Formula, Symmetry, Case, Functional, Remark, ω_max(Γ) [cm-1], experiment
WS2, "P63/mmc, hexagonal", +3.6% (0001) biaxial strain, GFN1-xTB (tight binding), without LO-TO splitting, 427, "WS2 (P63/mmc): highest zone-centre phonon 438 cm⁻¹ (at 300 K, by infrared reflectance, on a pressed pellet)"
TiTaNbCo9, P4mm, -, MACE-MPA-0 (machine-learned potential), without LO-TO splitting, 272, -
Ge7C, P3m1, -, DFT-PBEsol, without LO-TO splitting, 623, -
TiTaRu2, "Fm-3m, cubic", external pressure of 6 GPa, DFT-PBE, without LO-TO splitting, 223, -
CoCuAl, "I4mm, tetragonal", -, DFT-PBEsol, without LO-TO splitting, 328, -
L10 PtPd, P4/mmm, -1% biaxial strain in the (001) plane, EAM (force field), without LO-TO splitting, 195, -
MnCoF4, "Cmmm, orthorhombic", -, PET-OMat-S (machine-learned potential), without LO-TO splitting, 470, -
CsAu, "Pm-3m, cubic", -, LAK, without LO-TO splitting, 55, -
ZnSe, P63mc, on the lattice of ZnS, DFT-PBEsol, without LO-TO splitting, 290, "unstrained ZnSe (zinc blende, F-43m): highest zone-centre phonon 205 cm⁻¹ (powder, 300 K, Raman scattering)"
Ga6AlSb2As5, "Cm, monoclinic", -, GFN1-xTB (tight binding), without LO-TO splitting, 334, -
Zr2PtNiSi4, "Pm, monoclinic", -, DFT-PBE, without LO-TO splitting, 369, -
Li2ScAlO4, "P-3m1, trigonal", -, rigid-ion Morse (force field), without LO-TO splitting, 1095, -
Pb2ZrNbO6, R3m, -, MACE-MPA-0 (machine-learned potential), without LO-TO splitting, 628, -
wurtzite GaN, "P63mc, hexagonal", -1.5% (11-20) biaxial strain, PET-MAD-S 1.6 (machine-learned potential), without LO-TO splitting, 706, "unstrained GaN (P63mc): highest zone-centre phonon 692 cm⁻¹ (300 K, inelastic x-ray scattering)"
MgCdSTe, "P3m1, trigonal", +1% (0001) biaxial strain, PW91, without LO-TO splitting, 331, -
SnZr2WS8, "P3m1, trigonal", -, GFN1-xTB (tight binding), doubtful: it relaxed to a cell whose proportions differ from the given one's by over 8%; without LO-TO splitting, 352, -
Hg6SeS2Te3, "P31m, trigonal", -, Stillinger-Weber (force field), without LO-TO splitting, 325, -
chalcopyrite CuGaTe2, "I-42d, tetragonal", +1.6% (001) biaxial strain, PET-OMAD-S (machine-learned potential), without LO-TO splitting, 199, -
PI3, "P63, hexagonal", -, r2SCAN+D3(BJ), without LO-TO splitting, 304, -
ScB4N5, R3m, -, SevenNet-0 (machine-learned potential), without LO-TO splitting, 1267, -
TiSiO4, Cmmm, +1.5% biaxial strain in the (010) plane, DFT-PBE, without LO-TO splitting, 808, -
ordered Ta0.5Nb0.5Ru, "P4mm, tetragonal", -, DFT-PBEsol, without LO-TO splitting, 219, -
In2GaN3, "Pm, monoclinic", -, GFN1-xTB (tight binding), without LO-TO splitting, 464, -
ordered W0.375Mo0.625, "Cmm2, orthorhombic", -, EAM (force field), without LO-TO splitting, 277, -
LiGaO2, "P41212, tetragonal", -, DFT-PBEsol, without LO-TO splitting, 725, -
wurtzite AlSb, P63mc, -0.75% biaxial strain in the (10-10) plane, DFT-PBEsol, without LO-TO splitting, 324, unstrained AlSb (F-43m): highest zone-centre phonon 319 cm⁻¹ (infrared reststrahlen reflectivity)
SiC, R-3m, +1.6% uniaxial strain along [11-20], DFT-PBE, without LO-TO splitting, 867, "unstrained SiC (3-layer polytype, F-43m): highest zone-centre phonon 795 cm⁻¹ (Raman)"
Hf5As5O2, C2/m, -, SevenNet-0 (machine-learned potential), without LO-TO splitting, 361, -
In3GaAsSb3, Cm, -, PET-OMat-S (machine-learned potential), without LO-TO splitting, 219, -
Cs3AgO, "P63/mmc, hexagonal", "-3% biaxial strain in (10-10), no Poisson relaxation", DFT-PBEsol, without LO-TO splitting, 331, -
wurtzite MgO, P63mc, on the lattice of ZnO, DFT (r2SCAN), without LO-TO splitting, 551, "unstrained MgO (rocksalt, Fm-3m): highest zone-centre phonon 401 cm⁻¹ (powder, IR absorption)"
Ta2V2TiC5, "I4/mmm, tetragonal", -, SevenNet-l3i5 (machine-learned potential), without LO-TO splitting, 729, -